vdW-DF3-opt1 run on calcium chloride (space group R-3m) finished: volume = 26.6 Å³/atom [experimental value: CaCl2 (Pnnm): volume 28.09 Å³/atom (diffraction)]
HSE06 hybrid DFT run on MnRu2As (space group Fm-3m) finished: volume = 13.4 Å³/atom
r2SCAN meta-GGA run on La3YO6 (space group P3m1) (remark: without LO-TO splitting) finished: highest zone-center phonon = 541 cm-1
PET-OMAD-S (machine-learned potential) run on LiMgCuSn (space group F-43m) finished: lowest optical phonon at the zone centre (negative if imaginary) = 123.8 cm⁻¹